First-principles data

Crystal & Space group & Case & Functional & Remark & Result & experiment \\
\hline
hexagonal Cs₂WO₃ & P6̄2c, no. 190 & - & DFT-r2SCAN & without LO-TO splitting & highest zone-center phonon 928 cm⁻¹ & - \\
ZrSe2 & R-3m & on the lattice of SnSe2 & vdW-DF2 & - & calculated band gap 0.58 eV & unstrained ZrSe2 (1T, P-3m1): band gap 1.1 eV \\
tetragonal Zr₂MoAg & P4/mmm, no. 123 & - & MACE-MPA-0 (machine-learned potential) & - & elastic constant C44 31.85 GPa; Poisson's ratio (Hill average) 0.366; longitudinal speed of sound in a polycrystal 4.511 km/s; transverse speed of sound in a polycrystal 2.075 km/s; elastic Debye temperature 258.6 K & - \\
tetragonal copper(I) azide & I4₁/amd, no. 141 & - & rev-vdW-DF2 & - & calculated smallest direct gap 1.081 eV & CuN3 (I41/a): band gap 4.17 eV \\
stannite copper manganese tin sulfide & - & uniaxially strained by -0.5% along [001] & DFT-PBEsol & - & lattice constant a 5.429 Å; lattice constant c 10.63 Å; density 4.547 g/cm³; mean distance to the nearest neighbour 2.305 Å; shortest distance from Cu to its first shell of neighbours 2.274 Å; longest distance from Cu to its first shell of neighbours 2.274 Å & unstrained Cu2MnSnS4 (I-42m): a = 5.52, c = 10.812 Å (295 K, powder XRD); unstrained Cu2MnSnS4 (tetragonal, I-42m): density 4.32 g/cm³ (X-ray density) \\
CoRu2Sb & Fm-3m & - & DFT-HSE06 & - & magnetic moment 0.56 μB per atom & - \\
Ba2Ni4Sn3Bi & P-4m2 & - & HISS & - & calculated band gap 0.00 eV & - \\
BiSbSe3 & Cc & - & DFT (LDA) & - & volume 26.5 Å³ per atom & - \\
monoclinic InCu₇O₄ & C2/m, no. 12 & - & vdW-DF-cx & doubtful: it includes the strain energy of another functional's geometry & formation energy -0.39 eV per atom & - \\
tetragonal Hf₂FeIn & P4/mmm, no. 123 & - & HSE12 & - & density of states within about 0.2 eV of the Fermi level 0.450 states/eV per atom & - \\
monoclinic Mn₂Fe₃Co₂Pt & C2/m, no. 12 & - & PET-OMat-S (machine-learned potential) & - & shear modulus (Hill average) 75.14 GPa; Young's modulus (Hill average) 193.5 GPa; Poisson's ratio (Hill average) 0.288; longitudinal speed of sound in a polycrystal 5.084 km/s; transverse speed of sound in a polycrystal 2.775 km/s; elastic Debye temperature 396.4 K & - \\
monoclinic CdMnS₂ & Cm, no. 8 & - & DFT (LDA) & - & magnetic moment 0.00 μB per atom & - \\
monoclinic C₁₂H₁₂S₄ & P2₁/c, no. 14 & - & r²SCAN+D4 & - & hole mass (harmonic mean over directions) 0.859 m_e & - \\
tetragonal V₃NbFe₂ & P4/mmm, no. 123 & - & DFT-r2SCAN & doubtful & elastic constant C13 82.77 GPa; elastic constant C33 175.6 GPa; elastic constant C44 76.82 GPa; largest spin moment on one atom 2.551 μB; Poisson's ratio (Hill average) 0.273; longitudinal speed of sound in a polycrystal 5.501 km/s & - \\
rhombohedral Mo₃Pt₂Cu₃ & R32, no. 155 & - & DFT-r2SCAN & - & bulk modulus 201 GPa & - \\
monoclinic HfSnSeTe₃ & Pm, no. 6 & - & DFT-HSE06 & - & density of states within about 0.2 eV of the Fermi level 0.176 states/eV per atom & - \\
tetragonal BaCu₂O₂ & I4₁/amd, no. 141 & - & DFT (LDA) & - & volume 15.6 Å³ per atom & volume 16.48 Å³/atom (diffraction) \\
Ag2AuSb4 & C2/m & +1% biaxial strain in the (001) plane, other dimensions held & DFT-r2SCAN & doubtful: a control may not isolate what it is meant to, or may not be quite as described & density of states within about 0.2 eV of the Fermi level 0.484 states/eV per atom & - \\
monoclinic W₂MoS₄Te₂ & Cm, no. 8 & uniaxially strained by +2% along [010] & r²SCAN+D3(BJ) & - & volume 20.6 Å³ per atom & - \\
orthorhombic Ta₃W₂Mo & Cmmm, no. 65 & - & BEEF-vdW & doubtful: it includes the strain energy of another functional's geometry & formation energy -0.11 eV per atom & - \\
rhombohedral SnSi₇C₂Ge₆ & R3m, no. 160 & biaxial ε_∥ = -1.6%, (0001) plane & BEEF-vdW & - & volume 19.4 Å³ per atom & - \\
orthorhombic Sc₃AlGaN₅ & Imm2, no. 44 & - & rSCAN & - & hole mass (harmonic mean over directions) 0.431 m_e & - \\
trigonal PS & P3̄m1, no. 164 & - & GW (G0W0 from r²SCAN) & doubtful & calculated smallest direct gap 0.695 eV & - \\
Ga2TeSe4 & I4/m & -1% uniaxial strain along [001] & DFT-HSE06 & - & volume 27.0 Å³ per atom & - \\
rhombohedral TaNbRuCo₃ & R3m, no. 160 & (112̄0) biaxial strain, ε_∥ = +2.4%, ε_⊥ = 0 & DFT-r2SCAN & doubtful & magnetic moment 0.86 μB per atom & - \\
rhombohedral Sn₂Te₃ & R3̄m, no. 166 & biaxial ε_∥ = +1.2%, (0001) plane & r²SCAN+rVV10 & - & strain normal to the (0001) plane -1.524 % & - \\
rhombohedral BeCu₄S₅ & R3m, no. 160 & - & DFT-r2SCAN & - & density 4.220 g/cm³; mean distance to the nearest neighbour 2.196 Å; lattice constant a 3.578 Å; lattice constant c 45.09 Å; mean distance from the Cu site to its 4 nearest neighbours 2.230 Å & - \\
rhombohedral CrPt₂Al₄ & R3̄m, no. 166 & - & DFT-r2SCAN & - & bulk modulus 157 GPa & - \\
BiTe2I4 & P-1 & - & rev-vdW-DF2 & - & calculated band gap 0.53 eV & - \\
rhombohedral CdHg₃S₄ & R3m, no. 160 & uniaxially strained by +1.6% along [11̄00] & PBEsol+D3(BJ) & - & volume 24.8 Å³ per atom & - \\
trigonal Ga₅B₃N₇As & P3m1, no. 156 & - & HSE12s & - & calculated band gap 0.00 eV & - \\
monoclinic Sc₂CuC₂ & C2/m, no. 12 & - & AM05 & - & density of states within about 0.2 eV of the Fermi level 0.464 states/eV per atom & - \\